We ran r2SCAN+rVV10 on Se2S (No. 5) (+1.2% biaxial strain in the (010) plane) and found that its calculated lowest direct bandgap is 1.552 eV. We ran DFT (LDA) on Y3La (No. 221) and found that its average volume per atom is 30.4 Å³/atom. When Al2VZr (No. 123) is calculated with DFT (r2SCAN), the (ρλ)_c is 13.17 10⁻¹⁶ Ω m². We ran r2SCAN-L on AlMo (No. 129) and found that its N(E) within ~0.2 eV of EF is 0.495 states/eV per atom and its mean Fermi velocity ⟨vF⟩ is 4.498 10⁵ m/s. When ordered Mg0.2Cd0.4Zn0.4O (No. 160) (+2% biaxial strain in the (10-10) plane, other dimensions held) is calculated with hybrid DFT (HSE06), the average distance from each atom to its closest neighbor is 2.033 angstrom, the minimum first-shell distance around Cd is 2.173 angstrom and the longest Cd–neighbour distance in the first coordination sphere is 2.229 angstrom. When ordered MgS0.8Te0.2 (No. 119) (+2% biaxial strain in the (001) plane) is calculated with MACE-MPA-0 (machine-learned potential), the strain energy per atom is 2.587 meV atom⁻¹ and the avg. in-plane stress (+ = tension) is 0.822 GPa. When YRbS2 (No. 194) is calculated with hybrid DFT (HSE06) (remark: without LO-TO splitting), the highest-frequency Γ mode without LO–TO splitting is 314 cm^-1. We ran hybrid DFT (HSE06) on Sc3InN4 (Cmmm) and found that its average volume per atom is 11.7 Å³/atom. When Ti5TaAu2 (P-4m2) is calculated with PET-OMat-S (machine-learned potential), the wavenumber of the lowest-lying optical phonon at the Brillouin zone centre (negative if imaginary) is 91.47 cm^-1. When AuAgLa2 (No. 166) is calculated with AM05, the N(E) within ~0.2 eV of EF is 1.091 states/eV per atom and the mean Fermi velocity ⟨vF⟩ is 3.061 10⁵ m/s. We ran MS-B86bl on IrLa2Ba (No. 160) and found that its ΔEf is -0.41 eV per atom. We ran DFT (r2SCAN) on HfSiO4 (No. 186) (remark: without LO-TO splitting) and found that its highest-frequency Γ mode without LO–TO splitting is 1137 cm^-1. In the lab, HfSiO4 (I41/amd) shows a highest zone-centre phonon of 1022 cm⁻¹ (powder, Raman spectroscopy). When PdTaS2 (No. 166) is calculated with hybrid DFT (HSE06), the N(E) within ~0.2 eV of EF is 0.253 states/eV per atom and the mean Fermi velocity ⟨vF⟩ is 5.632 10⁵ m/s. When AgCuGa2 (Pmm2) is calculated with BEEF-vdW, the average volume per atom is 16.6 Å³/atom. When AlK2H5 (No. 123) is calculated with DFT (LDA), the wavenumber of the lowest-lying optical phonon at the Brillouin zone centre (negative if imaginary) is 105.2 cm^-1. We ran DFT (r2SCAN) on CuAg2Mo (No. 139) and found that its ΔEf is 0.71 eV per atom.